First-principles data

Within PET-OMat-S (machine-learned potential), TaNb3C4 [C2/m, no. 12] is found to have a G_VRH of 161.6 GPa, a Young's modulus (Voigt–Reuss–Hill average) of 409.4 GPa, a Poisson's ratio (Voigt–Reuss–Hill average) of 0.267, a polycrystalline longitudinal sound velocity of 7.406 km/s, a polycrystalline transverse sound velocity of 4.178 km/s and a ΘD (elastic) of 615.1 K.
Mo4STe7 [Cm, no. 8] (+2% biaxial strain in (001), no Poisson relaxation) was studied in rev-vdW-DF2 (remark: doubtful), where its strain energy Es equals 5.353 meV/atom.
In the lab, GaP (F-43m) shows an electron mass of 0.25 m_e (n-type, cyclotron mass, B along [100], pulsed-field cyclotron resonance). wurtzite GaP was studied in WC, where its effective mass of electrons equals 0.17 m_e.
Within DFT-PBE, Zr9Fe7Ga14 [Fm-3m, no. 225] is found to have a volume of 16.9 Å3/atom.
Within DFT-PBE, Li3In [Fm-3m, no. 225] is found to have a DOS within ~0.2 eV of EF of 0.404 states/eV per atom, an avg. Fermi velocity vF of 8.397 10⁵ m/s, a G_VRH of 14.67 GPa, a Young's modulus (Voigt–Reuss–Hill average) of 36.80 GPa, a C11 of 32.63 GPa and a C12 of 21.11 GPa.
trigonal Mg3As2 (biaxial ε∥ = -2%, (10-10) plane) was studied in DFT-PBE, where its effective mass of electrons equals 0.32 m_e.
Within MACE-MPA-0 (machine-learned potential), CdHgZnS3 [P3m1] (remark: without LO-TO splitting) is found to have a highest optical phonon frequency at Γ of 295 1/cm.
In the lab, BaTiO3 (Pm-3m) shows a band gap of 3.41 eV (thermal gap from high-temperature equilibrium conductivity (above 600 C), conductivity minimum vs PO2). cubic BaTiO3 [Pm-3m, no. 221] was studied in GW (G0W0 from LDA), where its computed minimum direct band gap equals 3.289 eV.
Ti2SiGe [C2/m] (-1% biaxial strain in the (001) plane) was studied in DFT-r2SCAN (remark: without LO-TO splitting), where its highest optical phonon frequency at Γ equals 362 1/cm.
Within MACE-MPA-0+D3(BJ) (machine-learned potential), CuAsBr4 [C2/m, no. 12] (0.5 GPa) is found to have a softest optical mode frequency at q = 0 (negative if unstable) of -38.04 1/cm.
Within DFT-r2SCAN, RbNiGaF6 [Imma, no. 74] is found to have a largest local spin magnetic moment μ_spin of 1.760 μB.
tetragonal LaOF [P4/nmm, no. 129] was studied in PW91 (remark: doubtful), where its harmonic mean of the directional hole effective masses equals 2.523 m_e.
Within rigid-ion Morse (force field), Ti2GeO6 [C222, no. 21] (uniaxial strain ∥ [100]: -1.2%) is found to have a volume of 18.4 Å3/atom.
In the lab, unstrained SiO2 (P63/mmc) shows a volume of 15.23 Å³/atom (diffraction). Within DFT-PBEsol, β-tridymite SiO2 (biaxial ε∥ = -1%, (0001) plane) is found to have a volume of 16.9 Å3/atom.
FeCoPdNi [Pmmm] (-3% biaxial strain in the (100) plane) was studied in DFT-PBEsol, where its maximum distance from Ni to its first-shell neighbors equals 2.570 Å and its strain perpendicular to the (100) plane equals 3.582 %.
Within DFT-PBE, WRu2 [P-3m1, no. 164] (lattice parameters set to WMo2 values) is found to have a softest optical mode frequency at q = 0 (negative if unstable) of -74.31 1/cm.
BaSrO2 [P4/mmm, no. 123] was studied in DFT-r2SCAN, where its softest optical mode frequency at q = 0 (negative if unstable) equals -52.77 1/cm.
Within SevenNet-0 (machine-learned potential), HfVN2 [P4/mmm, no. 123] is found to have a ΔHf of -1.31 eV per atom.
Within rev-vdW-DF2, FeVN2Cl2 [P-6m2, no. 187] (uniaxial strain ∥ [1-100]: +1%) is found to have a DOS within ~0.2 eV of EF of 0.449 states/eV per atom, an electron spin polarization in an energy window around EF of 18.21 %, a largest local spin magnetic moment μ_spin of 3.404 μB, a strain energy Es of 0.688 meV/atom and a σ_uniaxial (tensile > 0) of 1.509 GPa.
Within DFT-PBEsol, LuScTi2O7 [C2/m] is found to have a ΔHf of -3.34 eV per atom.
matlockite PbFCl (biaxial ε∥ = -2%, (100) plane) was studied in DFT-PBEsol, where its strain energy Es equals 3.976 meV/atom and its mean in-plane normal stress in the tension-positive convention equals -1.648 GPa.
Within DFT-PBEsol, FePO3 [R3m, no. 160] is found to have a ΔHf of -1.42 eV per atom.
Zr2MnGeSi3 [Cmcm, no. 63] was studied in DFT-PBE, where its ΔHf equals -0.58 eV per atom.
As measured, Cu3Au (Pm-3m) has a volume of 13.08 Å³/atom (diffraction). L12 Cu3Au [Pm-3m] was studied in MACE-MPA-0 (machine-learned potential), where its volume equals 13.6 Å3/atom.
Within DFT-PBE, ZrVN2 [P4/mmm, no. 123] (remark: not the ground state) is found to have a volumetric mass density of 6.548 g cm⁻³, an average nearest-neighbor distance ⟨dNN⟩ of 2.209 Å, a unit cell dimension a of 3.124 Å, a c of 4.422 Å and a mean bond length between the Zr site and its 6 nearest neighbours of 2.210 Å.
Within DFT (LDA), CoAuAg2 [Pmm2, no. 25] is found to have a computed band gap of 0.00 eV.
K2NaGaP2 [Ibam, no. 72] (uniaxial strain ∥ [010]: -3%) was studied in revPBE, where its effective mass of electrons equals 0.19 m_e.
Experiment gives Tl2As2SnS6 (P-3) a volume of 25.17 Å³/atom (diffraction). Tl2As2SnS6 [P-3] was studied in SevenNet-0 (machine-learned potential), where its volume equals 27.0 Å3/atom.
LiNbO3-type ZnGeO3 [R3c] (+1% biaxial strain in the (0001) plane) was studied in rigid-ion Morse (force field), where its strain energy Es equals 2.750 meV/atom and its mean in-plane normal stress in the tension-positive convention equals 4.602 GPa.
Within DFT-PBE, a sheet of TiSe2 (+2.4% in-plane biaxial strain) is found to have a DOS within ~0.2 eV of EF of 0.246 states/eV per atom, a strain energy Es of 9.141 meV/atom and an average in-plane stress σ2D (+ tensile, − compressive) of 1.741 N/m.
Au2AgSb [Amm2, no. 38] was studied in DFT-r2SCAN, where its volume equals 19.8 Å3/atom.
Within DFT-PBEsol, ilmenite CdSnO3 [R-3] (+0.8% uniaxial strain along [0001]) is found to have an effective mass of electrons of 0.16 m_e.